DFT results

OFR2 gives RuMo2Al [Ama2] a calculated band gap of 0.00 eV. PBEsol predicts that CsZnSbBr₅Cl [P1] has a volume of 36.9 Å³ per atom. M06-2X predicts that TaPtAl [F4̄3m] has a calculated band gap of 3.63 eV. PBEsol gives Cd₄Zn₂Se₂Te₃S [P1] (-1% biaxial strain in the (100) plane) (remark: without LO-TO splitting) a highest zone-center phonon frequency of 290 cm⁻¹. PBEsol predicts that HfTaNbC₃ [Imm2] (remark: without LO-TO splitting) has a highest zone-center phonon frequency of 649 cm⁻¹. PBEsol predicts that ordered W₀.₅Mo₀.₅Al₅ [P312] has a volume of 15.1 Å³ per atom. r2SCAN predicts that LaNi₂SbAs [Cmcm] has a lowest optical phonon at the zone centre (negative if imaginary) of -45.47 cm⁻¹. PBEsol predicts that Ba₂CuAgO₃ [Cm] (remark: doubtful) has a hole mass (harmonic mean over directions) of 3.381 m_e. r2SCAN predicts that KAgZn₃O₄ [Cm] (remark: doubtful) has a mean electronic relative permittivity of 4.650 and a long-wavelength refractive index (mean over directions) of 2.156. PBEsol predicts that Cd3Mn3S2Se4 [P-3m1] (remark: not the ground state) has a transverse speed of sound in a polycrystal of 2.323 km/s and an elastic Debye temperature of 286.0 K. PET-OMAD-S (machine-learned potential) gives MgInAlSe₃S [P1] a shear modulus (Hill average) of 15.46 GPa, a Young's modulus (Hill average) of 39.82 GPa, a highest zone-centre vibration of the computed cell of 411.6 cm⁻¹, an energy of mixing from MgInAlSe4 and MgInAlS4 in the I-4 structure of 2.317 meV/atom, a Poisson's ratio (Hill average) of 0.288 and a longitudinal speed of sound in a polycrystal of 3.605 km/s. HSE06 predicts that TiPdSn [F4̄3m] (on the lattice of HfPdSn) has a calculated smallest direct gap of 1.502 eV. WC gives ZrTa₅Pt₂ [P4̄m2] (on the lattice of TiTa5Pt2) a density of states within about 0.2 eV of the Fermi level of 0.710 states/eV per atom. HSE06 gives MgBeZnSe3 [P3m1] (+2.4% shear strain between [1-100] and [0001]) a calculated smallest direct gap of 3.204 eV. HSE06 gives Cd₇Sn₃ [C2/m] a volume of 24.1 Å³ per atom. HSE06 gives Li2PbF6 [P-31m] (remark: doubtful: it includes the strain energy of another functional's geometry) a formation energy of -2.50 eV per atom. PET-OMAD-S+D3(BJ) (machine-learned potential) predicts that Al₃Tl₂P₃S₃ [Pm] has a bulk modulus of 47 GPa. PBEsol predicts that CaCu₂ [Imma] has a density of states within about 0.2 eV of the Fermi level of 0.381 states/eV per atom, a shear modulus (Hill average) of 29.00 GPa, a Young's modulus (Hill average) of 76.09 GPa, a Poisson's ratio (Hill average) of 0.312, a longitudinal speed of sound in a polycrystal of 4.509 km/s and a transverse speed of sound in a polycrystal of 2.357 km/s. HSE06 predicts that KYSe₂ [C2/m] has a calculated band gap of 2.88 eV. r2SCAN gives akimotoite (MgSiO3) [R-3] (+1.5% uniaxial strain along [1-100], other dimensions held) a lowest optical phonon at the zone centre (negative if imaginary) of 282.6 cm⁻¹, a mean electronic relative permittivity of 3.010 and a long-wavelength refractive index (mean over directions) of 1.735. As measured, unstrained MgSiO3 (Pbca) has an electronic permittivity of 2.69 (along b, 60 K, polarised infrared reflectance). As measured, unstrained MgSiO3 (clinoenstatite) has a refractive index of 1.66 (at 589 nm, single listed index). r2SCAN gives ordered In₀.₇₅Ga₀.₂₅Bi [P4̄m2] a volume of 36.9 Å³ per atom. r2SCAN predicts that Rb₂K₂SeS [Pmn2₁] (remark: without LO-TO splitting) has a highest zone-center phonon frequency of 188 cm⁻¹. PBEsol gives KBiO₂ [C2/c] (+2% biaxial strain in the (010) plane) a static dielectric constant of 15.2. HSE06 predicts that cubic PbTiO₃ has a calculated smallest direct gap of 2.731 eV. PBEsol predicts that TiNbAu [P4/nmm] (at 8 GPa) (remark: without LO-TO splitting) has a highest zone-center phonon frequency of 265 cm⁻¹. HSE06 predicts that Al4P3As [R3m] (at 6 GPa) has a calculated band gap of 1.88 eV. MACE-MPA-0 (machine-learned potential) predicts that Ti₃CuZn₂ [P4/mmm] has a formation energy of -0.14 eV per atom. HSE06 gives CsN3 [R-3m] a calculated band gap of 4.90 eV. r2SCAN predicts that ScZrMn4 [F-43m] (remark: doubtful: the cells may be in different spin or electronic states, so their differences needn't come from the stated change; without LO-TO splitting) has a highest zone-center phonon frequency of 316 cm⁻¹. PBEsol gives Ta2MoCO2 [Pm] a formation energy of -1.13 eV per atom. RPA@PBEsol gives ZrFe₂Ga [Fm3̄m] (remark: doubtful: it includes the strain energy of another functional's geometry) a formation energy of -0.22 eV per atom. PBEsol gives KY₂NbO₆ [C2/m] (remark: doubtful) a mean electron effective mass of 3.33 electron masses.